Computed values

SrFe2O4 (Ama2) was studied in r2SCAN+U, where its volume per atom equals 15 Å3/atom. In experiments on SrFe2O4 (P21/c), the volume is 14.32 Å³/atom (diffraction).
rhombohedral CdAl₂Se₄ (cadmium aluminum selenide) (R3̄m) was studied in r²SCAN, where its volume per atom equals 26 Å3/atom. In experiments on CdAl2Se4 (I-4), the volume is 25.20 Å³/atom (diffraction).